In the lab, P3N5 (amorphous) shows an optical gap of 5.1 eV (film, approximate value).
Q: What does PBEsol give for Ge substituting for P (4-fold site) in gamma-P3N5 (Imm2) (1 in 12)?
A: The computed widest gap in the density of states around EF is 2.549 eV and the computed E_gap (HOMO-LUMO) is 0.000 eV.

In the lab, undoped AlP (F-43m) shows a band gap of 2.45 eV (300 K, indirect absorption edge).
Task: estimate the LDA result for a neutral vacancy on the aluminum sublattice in B3 AlP (supercell size: 32 atoms) (remark: doubtful: the moment doesn't fit the electron count, so bands are partly filled on this k-mesh).
Answer: computed widest gap in the density of states around EF 1.135 eV and computed E_gap (HOMO-LUMO) 0.000 eV

Task: estimate the PBEsol result for a nickel-for-copper substitution (site 1 of 2) in tetragonal CaCu₂SnSe₄ (I4̄, no. 82) (1/8 substitution).
Answer: substitution energy 0.5 eV

Task: estimate the PBE+D3(BJ) result for an atomically thin sheet of monoclinic ZrSnS₂Se₂ (P2/m, no. 10) (1 monolayer).
Answer: DOS near EF (about ±0.2 eV) 0.158 states/eV per atom

Q: What does PBE give for cubic Nb₃Rh (Pm3̄n, no. 223)?
A: The DOS near EF (about ±0.4 eV) is 0.917 states/eV per atom.

Q: What does r²SCAN+D3(BJ) give for BiAsF10 (P4/m) (remark: doubtful: it includes the strain energy of another functional's geometry)?
A: The E_mix (ref. BiF₅ and AsF₅, both I4/m) is 38.36 meV/atom.

Task: estimate the PBEsol result for tetragonal ScMn₂AlC (P4/mmm, no. 123).
Answer: DOS near EF (about ±0.4 eV) 0.745 states/eV per atom, spin polarisation of the electronic states near the Fermi level -12.87 % and maximum spin magnetic moment on a single atom 1.361 μB

Q: What does PBEsol give for tetragonal HfWTe₈ (P422, no. 89)?
A: The lowest ω_opt(Γ) (< 0 if imaginary) is 52.61 1/cm.

Measurements on HfSi (Pnma) find a density of 10.28 g/cm³ (X-ray).
Task: estimate the PBE result for hexagonal HfSi (P6₃/mmc, no. 194).
Answer: cell parameter a 3.741 angstrom, length of lattice vector c 6.650 angstrom, density 8.511 g/cm^3, avg. NN distance rNN 2.726 angstrom and minimum distance between any two atoms 2.726 angstrom

Task: estimate the PBE result for the (110) face of tetragonal MoGeSi (I4mm, no. 107) (4.6 Å thick film) (remark: doubtful: it includes the strain energy of another functional's geometry).
Answer: specific surface energy 1.8 J m⁻²

Q: What does PBEsol give for the (110) face of tetragonal Rb₄HCl₃ (P4/mmm, no. 123) (9.7 Å thick film)?
A: The computed smallest direct gap is 3.182 eV.

Task: estimate the PBE result for a tantalum-for-niobium substitution in orthorhombic TiNbN₂ (Pmm2, no. 25) (1/8 substitution).
Answer: substitution energy 0.0 eV